Calculated properties

* NbReS$_{6}$W, isolated sheet: PBE lattice parameter a 3.206 Å, b lattice parameter 16.65 Å, average distance from each atom to its closest neighbor 2.413 Å, height difference Δz between the highest and lowest atoms 3.208 Å
* NbO$_{8}$TiV$_{2}$ (#35): PBEsol density of states within about 0.4 eV of the Fermi energy 0.387 states/eV per atom, degree of spin polarisation around E$_{F}$ 88.54 %, max. atomic spin moment m$_{s}$ 1.413 μB
* antiperovskite CGaMn$_{3}$, ferromagnetically ordered: PBE calculated band-gap energy 0.00 eV
* AgCo$_{7}$O$_{8}$ (#166): PBE lattice parameter a 5.886 Å, cell length c 15.61 Å, density ρ 6.896 g/cc, average distance from each atom to its closest neighbor 2.029 Å, min. Ag–1NN distance 2.375 Å, maximum first-shell Ag–neighbour separation r$_{max}$ 2.375 Å
* AlO$_{6}$Sn$_{2}$Ta (#123): LDA (remark: without LO-TO splitting) maximum zone-center phonon frequency (no LO-TO splitting) 772 cm-1
* Rh (Fm-3m): PW91 density of states within about 0.4 eV of the Fermi energy 1.472 states/eV per atom
* InGa4AlAs6 (Cm): GFN1-xTB (tight binding) (remark: without LO-TO splitting) maximum zone-center phonon frequency (no LO-TO splitting) 314 cm-1
* AgAuMgSn (#216), under an applied pressure of 3 GPa: PBE calculated band-gap energy 0.00 eV
* Mg3SSeTe (P3m1, trigonal): LDA m$_{h}$* (harmonic average over directions) 0.450 mₑ
* Cl$_{6}$Mg$_{2}$Zn (#12): PBE+D3(BJ) enthalpy of formation -1.72 eV/atom
* Ca$_{2}$O$_{6}$SnTi (#123): PBEsol lowest zone-center optical phonon frequency (negative if imaginary) -156.8 cm-1
* Mn (#229), under an applied pressure of 6 GPa: MACE-MPA-0 (machine-learned potential) V/N 10.6 A^3/atom; vs measured: Mn (I-43m) at ambient pressure: volume 12.20 Å³/atom (diffraction)